Computed values

crystal; symmetry; case; method; result; lab value
L12 LaPd3; Pm-3m; -; BLYP; volume 20 Å³ per atom; volume 18.85 Å³/atom (diffraction)
CrP₄; C2/c; -; revPBE; spin moment of Cr 0.27 μB; -
La₂O₂Te; I4/mmm; -; LAK; "lattice constant a 4.180 Å; lattice constant c 13.363 Å"; a = 4.123, c = 13.096 Å (X-ray diffraction)
geikielite (MgTiO₃); -; -; DFT (r2SCAN); static permittivity 18; static permittivity 17 (ceramic, at 1 MHz)
orthorhombic EuF₃; -; -; DFT (r2SCAN); net moment 1.5 μB per atom; -
TlInP₂Se₆; P1̄; structure relaxed with r2SCAN+rVV10; CAM-B3LYP; computed band gap 4.6 eV; -
K6Yb3P5S20; C2/c; -; r2SCAN+rVV10; net moment 0.0 μB per atom; -
B1 SrS; -; structure relaxed with r2SCAN+rVV10; G0W0@r2SCAN, plus r2SCAN's shift by spin-orbit coupling; computed least direct gap 4.87 eV; smallest direct gap 4.83 eV (NaCl structure, 2 K, at X)